Compound, Space group, System, Theory, Remark, Result, lab value
Zn2Cd2MgSe5, "Imm2, No. 44", -, HSE06, -, theoretical minimum direct band gap 2.138 eV, -
TaRbF6, "Fm-3m, No. 225", -, PBEsol, -, ν_VRH 0.351, -
Si2CN4, "Aea2, No. 41", -, r²SCAN, -, longest Si bond length in the first coordination shell 1.728 Å, -
rhombohedral GeTe, -, "[1-100] axis strained by +1%, remaining dimensions unchanged", HSE06, without LO-TO splitting, maximum zone-center phonon frequency (no LO-TO splitting) 155 cm-1, "unstrained GeTe (rhombohedral ferroelectric, R3m): highest zone-centre phonon 127 cm⁻¹ (Raman scattering)"
SrAl4O7, C2/c, +1% biaxial strain in the (001) plane, CAM-B3LYP, -, theoretical electronic band gap 8.73 eV, "SrAl4O7 (C2/c): optical gap 5.11 eV (powder, doped with 15% Dy3+, combustion synthesis, UV absorption)"
CrSi, P213, -, r²SCAN, without LO-TO splitting, maximum zone-center phonon frequency (no LO-TO splitting) 493 cm-1, -
RhTa, "Cmcm, No. 63", -, BEEF-vdW, -, volume 16.4 Å³ per atom, -
Ga2Zn2Ca, "Fmmm, No. 69", -, PBEsol, -, unit cell dimension a 5.763 Å; unit cell dimension b 5.775 Å; cell length c 11.07 Å; crystal density 5.594 g/cc; average nearest-neighbor distance 2.619 Å; average distance between Ga and its 8 nearest neighbours 2.726 Å, -
D03 Fe3Ge, -, uniaxial strain ∥ [111]: +1.2%, PBEsol, -, "near-Fermi-level density of states (DOS, window half-width ≈ 0.2 eV) 0.763 states/eV per atom; mean Fermi speed 2.716 10⁵ m/s; DOS spin polarization near EF -19.52 %; maximum local spin moment 2.569 μB; E_strained − E_unstrained 1.788 meV per atom; uniaxial stress (tension positive) 4.105 GPa", "unstrained Fe3Ge (Pm-3m): ordered moment 2.2 μB (for Fe, by magnetisation measurements)"
PtMn2W, "P4/mmm, No. 123", -, HSE06, -, theoretical electronic band gap 0.00 eV, -
Al3GaBAs5, "R3m, No. 160", ε_biax = -1.5% in the (0001) plane, DD-r2SCANH+SOC, -, theoretical minimum direct band gap 1.002 eV, -
Cd3Mg3Se5Te, "P3m1, No. 156", uniaxial strain ∥ [0001]: -0.8%, r²SCAN, without LO-TO splitting, maximum zone-center phonon frequency (no LO-TO splitting) 313 cm-1, -
CuKTe, "Cmcm, No. 63", -, LDA, -, theoretical minimum direct band gap 1.593 eV, -
Pt6MoTi, "P4/mmm, No. 123", -, PBEsol+SOC, -, magnetic moment 0.21 Bohr magnetons per atom, -
Mo2AsP, "Imm2, No. 44", -, r²SCAN, -, EPC constant λ 0.497; electron mean free path at room temperature 3.819 nm, -
3R-TaS2, -, ε_biax = -2% in the (0001) plane, r2SCAN+D3(BJ), without LO-TO splitting, maximum zone-center phonon frequency (no LO-TO splitting) 412 cm-1, "unstrained TaS2 (2H, P63/mmc): highest zone-centre phonon 404 cm⁻¹ (single crystal, 300 K, Raman spectroscopy)"
ZrV4W, F-43m, at 9 GPa, LDA, -, "near-Fermi-level density of states (DOS, window half-width ≈ 0.2 eV) 1.319 states/eV per atom", -
Al8P5Sb3, Pm, -, ωB97X, -, theoretical electronic band gap 5.29 eV, -
AlGaCu2Ca, "I-4m2, No. 119", -, PBEsol, -, lowest zone-center optical phonon frequency (negative if imaginary) 118.7 cm-1; phonon contribution to the basal-plane electrical resistivity at room temperature 8.395 μΩ cm; phonon-limited electrical resistivity ρc at room temperature 13.17 μΩ cm; EPC constant λ 0.373; electron mean free path at room temperature 10.13 nm, -
Cu2InGaSe2Te2, C2, -, PET-OMat-S (machine-learned potential), -, lowest zone-center optical phonon frequency (negative if imaginary) 51.44 cm-1, -
NbTaN, "P4/nmm, No. 129", -, LDA, without LO-TO splitting, maximum zone-center phonon frequency (no LO-TO splitting) 605 cm-1, -
α-SnS, "Pnma, No. 62", uniaxial strain ∥ [001]: -1%, PET-OMat-S (machine-learned potential), -, E_strained − E_unstrained 0.172 meV per atom; uniaxial stress (tension positive) -0.160 GPa, -
Si3C2Ge, "Cm, No. 8", -, HSE06, -, volume 13.9 Å³ per atom, -
Ca2La2IrRu3Sn4, Fmm2, -, r²SCAN, -, "near-Fermi-level density of states (DOS, window half-width ≈ 0.4 eV) 0.555 states/eV per atom; highest Γ-point phonon frequency of the simulation cell 218.2 cm-1; ΔE_mix vs. P4mm CaLaRu2Sn2 and P4mm CaLaIr2Sn2 -4.750 meV per atom", -